## MgTaIr₂ (space group Fm3̄m)
N12 results
E_f: -0.52 eV per atom

## V₆NiSi (space group Pm3̄)
SevenNet-l3i5 (machine-learned potential) results
E_f: -0.32 eV per atom

## BiInO₃ (bismuth indate) (space group Pcca)
SevenNet-l3i5 (machine-learned potential) results
E_f: -1.35 eV per atom

## HgIrLi₂ (space group I4/mmm)
LAK results
remark: doubtful: it includes the strain energy of another functional's geometry
E_f: 0.04 eV per atom

## ordered Hf₀.₅Ti₀.₅O₂ (space group Pmmn)
LAK results
remark: doubtful: it includes the strain energy of another functional's geometry
E_f: -3.54 eV per atom
observed: HfTiO4 (orthorhombic alpha-PbO2 type, disordered, Pbcn): formation enthalpy = -2034 kJ/mol (powder, 298 K, oxide-melt solution calorimetry with tabulated oxide enthalpies)

## C₂₀H₂₈Se₄ (space group P1̄)
rVV10 results
E_f: -0.07 eV per atom

## TiAu₄Zn₃ (space group I4₁/amd)
r2SCAN results
remark: doubtful: it includes the strain energy of another functional's geometry
E_f: -0.26 eV per atom

## Ti₂Pt₂In (space group P4/mbm)
OFR2 results
E_f: -0.82 eV per atom

## PdNiGe (space group P4/nmm)
HSE06 results
E_f: -0.58 eV per atom

## SrZnBiSb (space group I4/mmm)
r2SCAN-L results
remark: doubtful: it includes the strain energy of another functional's geometry
E_f: -0.58 eV per atom

## hedenbergite (CaFeSi₂O₆), in the ferromagnetic phase
r2SCAN results
E_f: -2.83 eV per atom
observed: CaFeSi2O6 (hedenbergite, C2/c): formation enthalpy = -2849.2 kJ/mol (298 K)

## GeSb₂S₂Te₂ (space group Pmm2)
optB86b-vdW results
remark: doubtful: it includes the strain energy of another functional's geometry
E_f: -0.11 eV per atom

## Fe₄Cu₃Pt₂ (space group Imm2)
MACE-MPA-0 (machine-learned potential) results
E_f: -0.04 eV per atom

## VW₈ (space group I4/mmm)
PET-OMat-S (machine-learned potential) results
E_f: -0.04 eV per atom

## Hf2TaRu (space group P4/mmm)
LDA results
remark: doubtful: it includes the strain energy of another functional's geometry
E_f: -0.31 eV per atom

## SrCu₂GeSe₄ (space group P3₂21)
MS0 results
remark: doubtful: the cell isn't fully relaxed
E_f: -0.71 eV per atom

## TeAsCl (space group C2/m)
rev-vdW-DF2 results
E_f: -0.37 eV per atom

## MgZn3SeTe3 (space group P3m1)
PET-MAD-S 1.6 (machine-learned potential) results
E_f: -0.74 eV per atom

## SnTe₂ (tin ditelluride) (space group P6₃mc)
r2SCAN+D3(BJ) results
E_f: -0.15 eV per atom

## NaLiSe (space group Cmme)
MACE-MPA-0 (machine-learned potential) results
E_f: -1.03 eV per atom

## Ba₅Sr₃Ca₂Zn₂ (space group I4mm), I4mm ordering, 47% unlike pairs
HSE06 results
remark: doubtful: it includes the strain energy of another functional's geometry
E_f: -0.05 eV per atom

## TiFe3Al2 (space group P4/mmm)
BLYP results
remark: doubtful: it includes the strain energy of another functional's geometry
E_f: -0.37 eV per atom

## Mg2SiGeP2As2 (space group C2), C2 order with 50% unlike pairs
PBEsol results
E_f: -0.30 eV per atom

## HgCd₄S₃Se₂ (space group Imm2)
SCAN results
remark: doubtful: it includes the strain energy of another functional's geometry
E_f: -0.61 eV per atom

## VMoS₄ (space group C2/m)
LDA results
remark: doubtful: it includes the strain energy of another functional's geometry
E_f: -1.22 eV per atom

## SrAg₃Al₂ (space group P6/mmm)
MACE-MPA-0 (machine-learned potential) results
E_f: -0.24 eV per atom

## V₄Ru₃Co (space group P4/mmm)
SevenNet-0 (machine-learned potential) results
E_f: -0.23 eV per atom

## Nb6MnMg (space group Pm-3)
PET-OMat-S (machine-learned potential) results
E_f: 0.18 eV per atom

## Mg₂Be₄Se₃Te₃ (space group P3m1)
LDA results
remark: doubtful: it includes the strain energy of another functional's geometry
E_f: -0.63 eV per atom

## Pb₂Mg₆Se₄Te₃S (space group Fmm2)
PET-OMat-S (machine-learned potential) results
E_f: -0.89 eV per atom

## Ir2PbGa2 (space group P63/mmc)
MACE-MPA-0 (machine-learned potential) results
E_f: -0.13 eV per atom

## RbLiTiF₆ (space group P312)
PBEsol results
E_f: -3.28 eV per atom